Compound	Space group	System	Theory	Remark	Magnetization M [Bohr magnetons per atom]	expt.
AgCrSe4	P2/m	-	PBEsol+SOC	-	0.00	-
CoPd8	I4/mmm	-	GGA-PBEsol	-	0.54	-
PdNi2AgCu2	Cmmm	-	rMS-RPBEl	-	0.21	-
CoMn2Sn	F-43m	(111) in-plane biaxial strain of +1%	AM05	doubtful: the run may have ended in a false, metastable or unconverged electronic or spin state	1.98	unstrained CoMn2Sn (F-43m): saturation moment per atom = 0.745 μB (polycrystal, 5 K, SQUID)
Ba2MnSe6Ti	P-3m1	-	GGA-PBEsol	not the ground state	0.28	-
Fe3Ga2InNb3Ni3	Imm2	-	r²SCAN+rVV10	-	0.50	-
EuMn2P2	P-3m1	-	HSE12s	-	3.40	-
IrV	Pm-3m	-	HISS	-	1.00	-
FeHf2Rh	P4/mmm	-	PBEsol+SOC	-	0.17	-
Co2FePd	P4mm	-	AM05	-	1.60	-
CoNi3Al2	P2/m	-	r²SCAN	-	0.43	-
Ba2O6RuZn	Fm-3m	+2% uniaxial deformation along [111], cell otherwise fixed	v2-sregTM	not the ground state	0.20	-